Calculated properties

TaN (P-6) by r2SCAN → V/N 11.1 Å³ per atom [experimental value: TaN (P6/mmm): volume = 11.28 Å³/atom (diffraction)]
antiperovskite La<sub>3</sub>SnC by r2SCAN → magnetic moment 0.00 Bohr magnetons per atom
TiNi<sub>4</sub>Al<sub>3</sub> (R-3m, rhombohedral) by r2SCAN → shear modulus of elasticity 66 GPa, Young's modulus E 177 GPa
Ti<sub>15</sub>S<sub>28</sub> (P312, trigonal) by r2SCAN+D4 → mass per unit volume 3.17 g cm⁻³, decomposition energy (negative if stable) 15 meV atom⁻¹, DOS(E<sub>F</sub>) 0.40 per eV per atom
RbGd2AlTa2O10 (C2/c) by r2SCAN+rVV10 → magnetic moment 0.00 Bohr magnetons per atom
ordered Sn<sub>0.2</sub>Si<sub>0.8</sub> (I4<sub>1</sub>/a, tetragonal) by r2SCAN+rVV10 → ΔE<sub>f</sub> 0.07 eV/atom
orthorhombic Pr<sub>2</sub>SiO<sub>4</sub>Te by HSE06 (remark: 4f levels left out) → calculated lowest direct bandgap 2.88 eV, calculated E<sub>g</sub>^SOC 2.80 eV
CuSiAsS (10-13) surface (P3m1, trigonal) by r2SCAN (remark: perhaps lowered by a distortion) → surface energy γ 0.67 J m-2
ilmenite-type calcium metastannate by a hybrid's calculation of manganese's light (HSE06 ΔSCF on r2SCAN+U's structure, scaled to measurement) → luminescence energy of divalent manganese 2.25 eV
antiperovskite La<sub>3</sub>AlN (210) surface (Pm-3m, cubic) by r2SCAN → workfunction 2.62 eV
NaTaN<sub>2</sub> (R-3m, rhombohedral) by r2SCAN+rVV10 → bulk modulus K 151 GPa
nepheline (NaAlSiO<sub>4</sub>) (P6<sub>3</sub>, hexagonal) by r2SCAN → ΔE<sub>f</sub> -2.97 eV/atom [experimental value: formation enthalpy = -497 kcal/mol (nepheline, 298 K)]
Ti<sub>18</sub>Al<sub>5</sub>Sb<sub>6</sub>N<sub>9</sub> (Cm, monoclinic) by r2SCAN (remark: the magnetic order is undecided) → largest local moment 0.15 Bohr magnetons, magnetic polarization J 0.01 T, magnitude of the spin polarisation P at the Fermi energy 4 %
PrCrO3 (Pnma) by r2SCAN+U (remark: 4f levels left out) → calculated E<sub>gap</sub> 2.94 eV [experimental value: band gap = 3.2 eV (powder, diffuse reflectance)]
Ta<sub>3</sub>Be<sub>2</sub>Si (112) surface (Cmcm, orthorhombic) by r2SCAN → workfunction 4.19 eV
UN (uranium(III) nitride) (R-3m, rhombohedral) by r2SCAN → mass per unit volume 14.14 g cm⁻³, decomposition energy (negative if stable) -113 meV atom⁻¹, cohesive energy E<sub>c</sub> 6.64 eV/atom, DOS(E<sub>F</sub>) 0.60 per eV per atom [experimental value: UN (cubic, Fm-3m): cohesive energy = 6.68 eV per atom (atomization enthalpy at 298 K, thermochemical cycle); UN (rock-salt (B1), Fm-3m): density = 14.32 g/cm³ (X-ray density)]
Sc<sub>5</sub>AsS<sub>6</sub> (010) surface (P-1, triclinic) by r2SCAN → surface energy γ 0.67 J m-2
full-Heusler Ru<sub>2</sub>VGe by PBEsol → V/N 13.2 Å³ per atom
BaIn<sub>2</sub>Te<sub>4</sub> (Cccm, orthorhombic), carriers: holes by HSE06 → HSE06 hole effective mass along the lightest direction 0.22 m_0, largest eigenvalue of the HSE06 hole effective mass tensor 1.48 m_0, assured hole density-of-states effective mass (HSE06) 0.52 m_0, N<sub>v</sub>*K* for holes (HSE06) 1.3, assured p-type complexity factor at the HSE06 level 1.3, HSE06 minimum direct VB1–VB2 splitting near the VBM 0.16 eV
Mg26TiO27 (Fm-3m) by r2SCAN (remark: the magnetic order is undecided) → magnetic moment 0.04 Bohr magnetons per atom
Hf<sub>2</sub>BN (010) surface (Cmcm, orthorhombic) by r2SCAN → surface energy γ 1.72 J m-2
BiNi<sub>2</sub>Re<sub>2</sub>SbO<sub>14</sub> (P3, trigonal) by r2SCAN+U+rVV10 → ΔE<sub>f</sub> -1.48 eV/atom
K3Na2Ag3Sn4O12 (C2/m), Pd on Ag's site by the study of a defect (r2SCAN, against HSE06's band edges) → formation energy of the defect with the Fermi level at mid-gap, under growth conditions that favour it 1.61 eV
Cu<sub>2</sub>CdGeTe<sub>2</sub>S<sub>2</sub> (C2, monoclinic) by HSE06 → calculated lowest direct bandgap 1.08 eV